DFT results

Ca₂YCu₂Si₂S (P6₃/mmc) was studied in DFT-r2SCAN, where its average volume per atom equals 20.4 A^3/atom.
ZrVSn (I4/mmm) was studied in DFT-r2SCAN, where its average volume per atom equals 20.2 A^3/atom.
VTeCl₃OF₄ (Cm) was studied in r2SCAN+rVV10, where its average volume per atom equals 18.2 A^3/atom.
Within DFT-r2SCAN, Ba₃Lu₂In₂O₉ (R3) is found to have an average volume per atom of 15.7 A^3/atom.
WO₃ (tungsten(VI) oxide) (P4̄2₁c) (without spin polarization) was studied in DFT-r2SCAN, where its average volume per atom equals 13.4 A^3/atom. In the lab, WO3 (P21/c) shows a volume of 13.24 Å³/atom (diffraction).
SnWO₄ (stannous tungstate) (P1̄) was studied in r2SCAN+rVV10, where its average volume per atom equals 14.7 A^3/atom. Experimentally, SnWO4 (Pnna) has a volume of 13.65 Å³/atom (diffraction).
Sr₄YN₃ (R3̄m) was studied in DFT-r2SCAN, where its average volume per atom equals 24.9 A^3/atom.
YCu₂ScO₄ (R3̄m) was studied in DFT-r2SCAN, where its average volume per atom equals 14.0 A^3/atom.
Ba13O12 (I4/m) was studied in optB86b-vdW, where its average volume per atom equals 22.0 A^3/atom.
Au₄Be₃ (Im3̄m) was studied in DFT-PBEsol, where its average volume per atom equals 13.8 A^3/atom.
LiGaAs (P-3m1) was studied in DFT-r2SCAN, where its average volume per atom equals 19.4 A^3/atom.
CdZn₂Ge₃As₂P₄ (Fdd2) was studied in DFT-r2SCAN, where its average volume per atom equals 21.6 A^3/atom.
Tl₄RuF₆ (R3̄c) was studied in DFT-r2SCAN, where its average volume per atom equals 18.8 A^3/atom.
CoSn (P6/mmm) was studied in DFT-r2SCAN, where its average volume per atom equals 17.1 A^3/atom.
Within r2SCAN+U, Mg15NiO16 (P4/mmm) is found to have an average volume per atom of 9.3 A^3/atom.
Within DFT-r2SCAN, LiYBi2 (P4/nmm) is found to have an average volume per atom of 26.4 A^3/atom.